First-principles data

Ag2CuInS4 [C2] by vdW-DF-cx → density of states within about 0.4 eV of the Fermi energy 0.633 states/eV per atom
Cd4SeSPo2 [Fmm2] by DFT-r2SCAN → volume 32 Å³/atom
BaSr3Pd [I4mm] by DFT-HSE06 → bulk elastic modulus 14 GPa
C7H5P [Pc], +1% uniaxial strain along [010], other dimensions held by HSE06+D3 (remark: doubtful: the cell may not be fully relaxed) → theoretical bandgap 3.8 eV
hexagonal terbium sesquioxide, +2% biaxial strain in the (0001) plane by DFT-r2SCAN → volume 14 Å³/atom [expt.: unstrained Tb2O3 (C2/m): volume = 14.19 Å³/atom (diffraction)]
LiY2RuO6 [C2/m] by r2SCANh → theoretical bandgap 2.0 eV
VMn3Te8 [R-3m] by DFT-HSE06 → magnetization M 0.9 μB per atom
PbZnTe2 [R-3m], at 1.5 GPa by AM05 → density of states within about 0.2 eV of the Fermi energy 0.207 states/eV per atom, average Fermi velocity 5.730 10⁵ m/s
niobium tetrafluoride [I4/mmm] by r2SCAN+D3(BJ) → a 4.074 Å, unit-cell parameter c 7.916 Å, ρ 4.268 g/cm3, ⟨dNN⟩ 1.939 Å, shortest bond length from Nb to its first coordination sphere 1.874 Å, distance from niobium to the furthest atom in its first coordination sphere 2.037 Å [expt.: a = 4.081, c = 8.162 Å (powder X-ray diffraction), density = 4.13 g/cm³ (tetragonal, X-ray density)]
Li3UO4 [P2/c] by mBEEF → maximum local spin moment 1.085 μB
FeAsP [P2/m] by DFT-r2SCAN → electron effective mass 1.26 mₑ
TiCr3C2N2 [C2/m] by PET-OMat-S (machine-learned potential) → volume 9 Å³/atom
BeAu2GeSe4 [Ama2] by HSE12s → theoretical bandgap 0.0 eV
TiPdSi [P6_3mc] by MACE-MPA-0 (machine-learned potential) (remark: doubtful: it relaxed to a cell whose proportions differ from the given one's by over 8%; without LO-TO splitting) → highest Γ-point phonon frequency 347 cm-1
Nb5In3 [Cmmm], on the lattice of Hf5In3 by DFT-PBEsol → ⟨dNN⟩ 3.040 Å, average Nb-site bond length (12 nearest neighbors) 3.092 Å
NpCo2Ge2 [I4/mmm] by DFT (LDA) → heat of formation -0.2 eV/atom